formula & symmetry & system & experiment & functional & volume [Å³/atom] \\
\hline
cubic AlSb & - & - & volume 28.86 Å³/atom (diffraction) & DFT (PBE) & 30.1 \\
ordered Mg0.5Cd0.5Te & P3m1, no. 156 & - & - & PET-MAD-S 1.6+D3(BJ) (machine-learned potential) & 33.8 \\
KZnSb & P-6m2, no. 187 & +1.5% biaxial strain in the (0001) plane & unstrained KZnSb (P63/mmc): volume 31.24 Å³/atom (diffraction) & PET-MAD-S 1.6 (machine-learned potential) & 32.1 \\
zinc blende AlAs & - & +1% biaxial strain in the (111) plane & unstrained AlAs (F-43m): volume 22.67 Å³/atom (diffraction) & DFT (PBE) & 24.0 \\
RhCuAl2 & P4/mmm, no. 123 & - & - & DFT (LDA) & 12.8 \\
Cu2O & Pn-3m & +0.5% biaxial strain in the (001) plane & unstrained Cu2O (Pn-3m): volume 12.97 Å³/atom (diffraction) & rigid-ion Morse (force field) & 13.0 \\
211 MAX phase Nb2AlC & - & - & - & DFT (PBEsol) & 14.3 \\
alpha-GeTe & - & - & GeTe (Fm-3m): volume 27.27 Å³/atom (diffraction) & revTPSS & 26.8 \\
3C-SiC & F-43m & +1.6% uniaxial strain along [110] & unstrained SiC (F-43m): volume 10.35 Å³/atom (diffraction) & DFT (PBEsol) & 10.5 \\
rock salt KI & - & - & volume 43.78 Å³/atom (diffraction) & DFT (PBEsol) & 42.6 \\
MoPt & Pmma, no. 51 & +2.25% biaxial strain in the (010) plane & - & DFT (PBEsol) & 15.4 \\
WC-type ZrTe & - & +2.4% uniaxial strain along [0001] & unstrained ZrTe (P-6m2): volume 23.68 Å³/atom (diffraction) & DFT (PBEsol) & 23.4 \\